| Compound | Space group | System | Functional | Remark | Result | lab value |
|---|---|---|---|---|---|---|
| gallium selenide | C2/m, #12 | - | r2SCAN+rVV10 | - | calculated band gap 1.70 eV | GaSe (layered): band gap 2.05 eV (300 K, direct) |
| CuBO2 | I-42d | - | r²SCAN | or more | m$_{h}$* along the heaviest direction 50 m_e | - |
| Li$_{8}$PtO$_{6}$ | R-3, #148 | - | r²SCAN | - | magnetic moment 0.00 μB/atom | - |
| MgHfCr$_{4}$Ga$_{2}$ | P4/mmm, #123 | - | r2SCAN+rVV10 | - | magnetic moment 0.00 μB/atom | - |
| SrHf$_{2}$N$_{3}$ | P-3m1, #164 | - | PBEsol | - | crystallographic density D$_{x}$ 10.35 g/cc; total DOS at the Fermi energy 0.20 per eV per atom | - |
| rutile tantalum dioxide | - | - | r2SCAN, for the best-conducting or the mean polarisation | - | lowest plasmon energy (best-conducting or mean polarization) 3.44 eV | - |
| ordered Ta$_{0.5}$Nb$_{0.5}$O$_{2}$Br | P2$_{1}$/m, #11 | - | r2SCAN+rVV10 | - | magnetic moment 0.00 μB/atom | - |
| A15 Ta$_{3}$Sb | - | - | phonons alone in r2SCAN, at 300 K | - | r2SCAN electron mean free path at 300 K 5.8 nm | - |
| WBeB | P6$_{3}$/mmc, #194 | - | PBEsol | - | magnetic moment 0.00 μB/atom | - |
| Sr2AsI | R-3m | - | HSE06 | - | mean atomic volume 36.4 A^3/atom | - |
| Li2MgIr | P-43m | - | r²SCAN | - | α$_{sol}$ (flat surface) 34 %; −ε$_{1}$/ε$_{2}$ at 633 nm 0.66; reflectance R at λ = 633 nm 68 %; luminous transmittance in daylight (10 nm film) 27 %; polarization contrast in reflectance at 633 nm 0 points; plasma frequency anisotropy ω$_{p}$,mid/ω$_{p}$,max along the principal axes 1 | - |
| potassium tetrabromopalladate(II) | P4/mmm, #123 | - | r²SCAN | - | formation energy -1.35 eV/atom | formation enthalpy -1.389 eV/atom (298.15 K, National Bureau of Standards selected thermochemical value) |
| Li$_{4}$Mg$_{2}$AlSi | R-3m, #166 | - | r²SCAN | - | magnetic moment 0.00 μB/atom | - |
| Ti2MoGe | Fm-3m | - | r²SCAN | - | calculated band gap 0.00 eV | - |
| Sr3As12P2 | P21/c | - | r2SCAN+rVV10 | - | formation energy -0.50 eV/atom | - |
| tungsten monohydride | P6$_{3}$/mmc, #194 | - | PBEsol | - | ξ$_{0}$ (clean limit) 1007 nm; λ × mean-squared phonon energy 827 meV²; London penetration depth λ$_{L}$ in the clean limit 46 nm; logarithmically averaged phonon energy ħω_log 22.0 meV | - |
| hexagonal Pd<sub>6</sub>PrSi<sub>4</sub>(11-22) surface | #187 | - | r²SCAN | - | surface energy per unit area 1.36 J m-2 | - |
| Na$_{2}$HgI$_{4}$ | I-42m, #121 | - | r2SCAN, of the electrons alone, at long wavelengths | - | birefringence δ 0.128; optical index n 1.888 | - |
| LiFeAlSi | F-43m, #216 | - | r²SCAN | - | crystallographic density D$_{x}$ 4.10 g/cc; formation energy with respect to competing phases 146 meV/atom; cohesive energy 3.76 eV/atom; total DOS at the Fermi energy 0.57 per eV per atom | - |
| Sr(HF)$_{2}$(HF$_{2}$)F | Pcca, #54 | - | r²SCAN | - | magnetic moment 0.00 μB/atom | - |
| Y$_{2}$GaS$_{2}$ | P4/nmm, #129 | - | a learned potential, which relaxed it where DFT didn't | - | MLIP equilibrium volume V$_{0}$ 21.17 A^3/atom; formation energy after relaxation with a machine-learned potential only -1.815 eV/atom; energy above the convex hull after relaxation with a machine-learned potential alone 92 meV/atom | - |
| PdInGaTe$_{3}$ | P3m1, #156 | - | PBEsol | - | crystallographic density D$_{x}$ 7.56 g/cc; total DOS at the Fermi energy 0.53 per eV per atom | - |
| RbCu$_{3}$Cl$_{4}$ | I222, #23 | - | DD-r2SCANH with spin-orbit coupling | - | difference between the lowest direct and fundamental band gaps (E$_{dir}$ − E$_{g}$) in DD-r2SCANH 0.48 eV | - |
| Ca$_{3}$Pd$_{3}$H$_{2}$ | P4/mmm, #123 | - | r²SCAN | - | formation energy -0.64 eV/atom | - |
| hafnium nitride | P6$_{3}$/mmc, #194 | - | r²SCAN | - | formation energy -1.92 eV/atom | HfN (B1, Fm-3m): formation enthalpy -88.2 kcal/mol (298 K) |
| rubidium dibromoiodide | I4/mcm, #140 | - | r2SCAN+rVV10 | - | mean atomic volume 39.3 A^3/atom | - |
| InGeSe$_{3}$ | R-3, #148 | - | r2SCAN+rVV10 | - | crystallographic density D$_{x}$ 5.52 g/cc; formation energy with respect to competing phases -44 meV/atom; cohesive energy 3.48 eV/atom | - |
| Th$_{2}$O$_{2}$Te$_{3}$ | P4mm, #99 | wavelength: 633, thickness: 10 | PBEsol, for the best-conducting or the mean polarisation | - | lowest plasmon energy (best-conducting or mean polarization) 14.58 eV | - |
| BiCl3 | Immm | - | r2SCAN+rVV10 | - | formation energy -1.18 eV/atom | BiCl3 (phase not stated): formation enthalpy -379.1 kJ/mol (298 K) |
| samarium oxyiodide | P4/nmm, #129 | - | r2SCAN+rVV10 | 4f moments left out | magnetic moment 0.00 μB/atom | - |
| BiCuOI$_{2}$ | P4/nmm, #129 | - | rev-vdW-DF2 | - | formation energy -0.68 eV/atom | - |
| AuSe$_{6}$Cl$_{2}$ | P-1, #2 | - | rev-vdW-DF2 | - | formation energy -0.12 eV/atom | - |